Calculated properties

Compound  Symmetry  Case  Functional  Volume [Å³ per atom]  measured
monoclinic Pb2Mg3Na2  C2/m, no. 12  -  DFT (r2SCAN)  26.9  -
orthorhombic VHfLaO5  Pca21, no. 29  no spin  DFT (r2SCAN)  12.2  -
triclinic VSnGa2O4  P-1, no. 2  -  r²SCAN+U+rVV10  13.0  -
tetragonal Mn2GeTe4  P-4m2, no. 115  -  r²SCAN+rVV10  30.2  -
monoclinic K2SeI6  P21/c, no. 14  -  r²SCAN+rVV10  38.7  -
orthorhombic Al2NiTc2Cr4B6  Cmmm, no. 65  -  DFT-PBEsol  9.4  -
trigonal SnCdAs  P-3m1, no. 164  -  r²SCAN+rVV10  29.0  -
Bi2Ga4O9  Pbam  -  r²SCANh  12.9  volume 12.27 Å³/atom (293 K, diffraction)
monoclinic Ru2BiO5  P2/m, no. 10  -  r²SCAN+rVV10  12.0  -
ScF3  P-31c  -  DFT (r2SCAN)  14.0  ScF3 (Pm-3m): volume 16.15 Å³/atom (300 K, diffraction)
rhombohedral SnLu6CaO12  R3, no. 146  -  hybrid DFT (HSE06)  13.5  -
monoclinic RuCu5O4  C2/c, no. 15  -  DFT (r2SCAN)  12.1  -
triclinic WTiLa2S6  P1, no. 1  -  r²SCAN+rVV10  20.9  -
monoclinic WV2O7  P21/c, no. 14  -  r²SCAN+U+rVV10  10.5  -
hexagonal Fe3CrSc2  P63/mmc, no. 194  -  DFT (r2SCAN)  15.1  -
Mn2Au2O5  P-3m1  -  r²SCAN+U  12.0  -